Calculated properties

We ran vdW-DF2 on Li2O (space group Pnma) (+1.2% biaxial strain in the (001) plane) and found that its volume is 8.5 Å³/atom. Measurements on unstrained Li2O (Fm-3m) find a volume of 8.19 Å³/atom (diffraction). We ran HSE on chalcopyrite As2MgSi and found that its calculated smallest direct gap is 1.841 eV. In experiments on it, the band gap is 1.83 eV. When InBN2 (space group P-4m2) (+0.75% biaxial strain in the (110) plane) is calculated with r²SCAN, the volume is 10.1 Å³/atom. When Cd7STe6 (space group R-3m) is calculated with PET-OMAD-S (machine-learned potential), the shear modulus (Hill average) is 21.63 GPa, the Young's modulus (Hill average) is 57.38 GPa, the elastic constant C11 is 81.31 GPa, the elastic constant C12 is 40.08 GPa, the elastic constant C13 is 44.58 GPa and the elastic constant C33 is 75.44 GPa.